Simulation summary

We ran PBE on PbSiO3 in Pm-3m and found that its volume per atom is 10.5 Å^3/atom. In experiments on PbSiO3 (P2/c), the volume is 14.79 Å³/atom (diffraction).
We ran MACE-MPA-0 (machine-learned potential) on ordered Cd₀.₈Hg₀.₂Te in Imm2 and found that its Hill shear modulus is 12.32 GPa, its E_VRH is 32.94 GPa, its ν (Hill average) is 0.337, its polycrystalline P-wave velocity is 2.938 km s⁻¹, its polycrystalline transverse sound velocity is 1.457 km s⁻¹ and its elastic Debye temperature θD is 146.3 K.
When a two-dimensional crystal of Ga1 S1 (+1.2% biaxial strain in its plane) is calculated with PBE, the VBM depth below vacuum is 6.17 eV.
We ran PBEsol on Al1 Ni2 W1 in Fm3̄m and found that its formation energy is -0.16 eV atom⁻¹.
When C3 Si2 Sn1 in P3m1 is calculated with PET-OMat-S (machine-learned potential), the incompressibility is 169 GPa.
When CdI2-type SnSe₂ (-1.5% uniaxial strain along [1-100]) is calculated with PBE+D3(BJ), the E(ε) − E(0) is 1.639 meV atom⁻¹ and the σ (uniaxial, tension positive) is -1.368 GPa.
When Co1 Li1 Nb1 Zr1 in Pmm2 is calculated with LDA, the theoretical energy gap is 0.00 eV.
We ran SevenNet-l3i5 (machine-learned potential) on Al1 Ga5 N5 Sb1 in Cm (remark: without LO-TO splitting) and found that its highest Γ-point phonon frequency is 779 cm^-1.